| Compound | Symmetry | System | Method | Remark | Result | experiment |
|---|---|---|---|---|---|---|
| Hg₂AgBTe₄ | #82 | - | hybrid DFT (HSE06) | - | enthalpy of formation -0.07 eV/atom | - |
| SnSrN₂ | #122 | - | DFT-PBEsol | - | harmonic average of the effective mass of holes over crystal directions 0.610 m_0 | - |
| strontium zinc oxide (SrZnO₂) | #166 | - | PET-OMAD-S (machine-learned potential) | - | cell volume per atom 18.4 Å³ per atom | SrZnO2 (Pnma): volume = 13.90 Å³/atom (diffraction) |
| KTaO3 | Pm-3m | +1.2% uniaxial strain along [001] | DFT-PBEsol | - | total energy per atom referenced to zero strain 2.346 meV atom⁻¹; stress along the uniaxial loading direction (positive for tension) 4.859 GPa | - |
| Cd₄SnSe₅ | #82 | - | MACE-MPA-0 (machine-learned potential) | without LO-TO splitting | ω_max(Γ) 159 cm⁻¹ | - |
| InZnScLu | #139 | (110) in-plane biaxial strain of -1.5% | r²SCAN+SOC | - | cell volume per atom 21.2 Å³ per atom | - |
| Ni₂RuTi | #123 | - | OFR2 | - | calculated electronic band gap 0.00 eV | - |
| Al₃BP₄ | #160 | constrained to the Al₃BAs₄ lattice | LDA+SOC | - | calculated direct band gap 0.836 eV | - |